Task: estimate the DFT (PBEsol) result for Lu substituting for La in La2Zn3Ga4Sn (C222) (1 in 6).
Answer: substitution energy 1.24 eV

Q: What does hybrid DFT (HSE06) give for InY2Zn (P4/mmm) (remark: doubtful: it includes the strain energy of another functional's geometry)?
A: The formation energy is -0.52 eV per atom.

Task: estimate the DFT (r2SCAN) result for Al3GaN3P (Pm).
Answer: volume 12.7 Å³ per atom

Q: What does r²SCAN+D3(BJ) give for antimony at the platinum position in PtTe4Ti (P-3m1) (1 in 4)?
A: The lattice constant a is 3.921 Å, the lattice constant c is 12.49 Å, the mean distance from the doped site to its 6 nearest neighbours is 2.891 Å and the change in volume per atom is 4.604 %.

Task: estimate the hybrid DFT (HSE06) result for a (100) slab of PtRu6 (C2/m) (4.4 Å film) (remark: doubtful: it includes the strain energy of another functional's geometry).
Answer: surface energy 2.81 J/m²

Task: estimate the r²SCAN+rVV10 result for a neutral nickel antisite on the ruthenium site (next to 1 Ni, 5 Ru and 7 Ta) in NiRu6Ta5 (Immm) (24-atom cell).
Answer: density of states within about 0.4 eV of the Fermi level 0.592 states/eV per atom

Q: What does HISS+SOC give for a (010) slab of Al2As5GaIn2 (Imm2) (4.1 Å film)?
A: The theoretical smallest direct gap is 2.468 eV.

Task: estimate the hybrid DFT (HSE06) result for Hf2IrMn (P4/mmm) (remark: doubtful).
Answer: density of states within about 0.2 eV of the Fermi level 0.205 states/eV per atom and mean Fermi velocity 4.448 10⁵ m/s

Task: estimate the hybrid DFT (HSE06) result for a (100)-oriented slab of CrNa3O4 (about 10 Å thick (on the ordered crystal's own axes), with S for the outermost O) (remark: doubtful).
Answer: theoretical band gap 1.59 eV

Task: estimate the PBEsol+DMFT result for niobium at the vanadium position (13-fold site) in PV2 (Pnma) (12.5% Nb).
Answer: largest lasting moment of a d shell in the paramagnet 0.282 μB and largest instantaneous moment of a d shell 1.883 μB

Q: What does GLLB-SC give for AsB3PSb (Cm)?
A: The electron effective mass is 0.30 electron masses.

Q: What does DFT (r2SCAN) give for AuPd5Sb (P4/mmm)?
A: The lattice constant a is 4.042 Å, the lattice constant c is 7.323 Å, the density is 11.81 g/cm³, the mean distance to the nearest neighbour is 2.685 Å and the mean distance from Sb to its 8 nearest neighbours is 2.627 Å.

Q: What does DFT (r2SCAN) give for nitrogen at the carbon position in CGaMnMo (P6_3mc) (1 in 8)?
A: The lattice constant a is 2.981 Å, the lattice constant c is 12.87 Å, the mean distance from the doped site to its 6 nearest neighbours is 2.104 Å and the change in volume per atom is 0.798 %.

Task: estimate the GW (G₀W₀@r²SCAN) result for PbSe2Sn (P2_1/m).
Answer: theoretical band gap 0.71 eV

Q: What does hybrid DFT (HSE06) give for a neutral titanium antisite on the niobium site (next to 1 C and 5 N) in CN4Nb2Ti3 (I4mm) (50-atom cell, from the pure elements) (remark: doubtful: it includes the strain energy of another functional's geometry)?
A: The formation energy is -1.41 eV.

Task: estimate the hybrid DFT (HSE06) result for CdS (R3m).
Answer: formation energy -0.79 eV per atom
In the lab, CdS (wurtzite, P63mc) shows a formation enthalpy of -144.3 kJ/mol, or -0.7478 eV/atom (298 K).

Task: estimate the AM05 result for silver at the magnesium position in Mg2Pt9Y (P4/mmm) (1 in 4).
Answer: density of states within about 0.4 eV of the Fermi level 0.818 states/eV per atom

Q: What does r²SCAN-L give for Ni3RuY4 (P4/mmm)?
A: The density of states within about 0.2 eV of the Fermi level is 0.550 states/eV per atom.

Task: estimate the GW (G₀W₀@PBEsol) result for F2Mg (Pbcn).
Answer: theoretical band gap 11.39 eV
In the lab, F2Mg (P42/mnm) shows a band gap of 12.4 eV (reflectance).

Q: What does DFT (LDA) give for tin at the arsenic position (site 4 of 4) in As2GaIn2P (Pm) (1 in 8) (remark: doubtful)?
A: The net spin moment of the cell is 0.165 μB and the largest spin moment on one atom is 0.052 μB.

Q: What does HISS give for a nanosheet of S3Ti (Cmcm) (2 layers)?
A: The electron effective mass is 0.54 electron masses.

Task: estimate the DFT (PBEsol) result for a (101) slab of Br2Cl4Cs2Ir (I4/mmm) (11.9 Å film).
Answer: surface energy 0.08 J/m²

Q: What does DFT (r2SCAN) give for Yb substituting for Ca (site 1 of 2) in Ca2InGaN2 (P4mm) (1 in 8) (remark: doubtful: a missing or small moment may come from starting with too little spin, or none)?
A: The lattice constant a is 3.607 Å, the lattice constant c is 7.785 Å, the mean distance from the doped site to its 5 nearest neighbours is 2.452 Å and the change in volume per atom is -0.891 %.

Q: What does DFT (r2SCAN) give for silver at the nickel position in CuNiP2Sr (I-4m2) (1 in 5)?
A: The lattice constant a is 4.092 Å, the lattice constant c is 9.719 Å, the mean distance from the doped site to its 4 nearest neighbours is 2.559 Å and the change in volume per atom is 2.837 %.

Task: estimate the hybrid DFT (HSE06) result for a (010) slab of Ag2Br4Pb (C2/m) (11.2 Å film).
Answer: ionization energy 6.53 eV

Task: estimate the hybrid DFT (HSE06) result for Ag substituting for Cu in YCuO3 (Pbcm) (1 in 8).
Answer: theoretical widest gap near the Fermi level 2.612 eV and theoretical gap between filled and empty levels 2.612 eV

Q: What does TPSSh give for Bi2FO9Rb2Sr4 (Cm) (far pair) (remark: doubtful: it includes the strain energy of another functional's geometry)?
A: The interaction energy of the pair (negative for attraction) is -1.761 eV.

Task: estimate the MACE-MPA-0 (machine-learned potential) result for Cu2Ga2Se5Zn (Cm).
Answer: elastic Debye temperature 256.7 K

Q: What does mBEEF give for the (001) surface of Y2Al (Pnma) (4.7 Å film)?
A: The work function is 3.18 eV.

Q: What does BEEF-vdW give for Al2As5B2In (Cm)?
A: The hole mass (harmonic mean over directions) is 0.343 m_e.

Q: What does DFT (r2SCAN) give for a (100) slab of Cl4Cs2Mg (I4/mmm) (10.1 Å film)?
A: The theoretical band gap is 4.93 eV.

Task: estimate the PET-OMAD-S+D3(BJ) (machine-learned potential) result for Ga2Te5 (C2/m).
Answer: shear modulus (Hill average) 20.93 GPa, Young's modulus (Hill average) 52.19 GPa and Poisson's ratio (Hill average) 0.247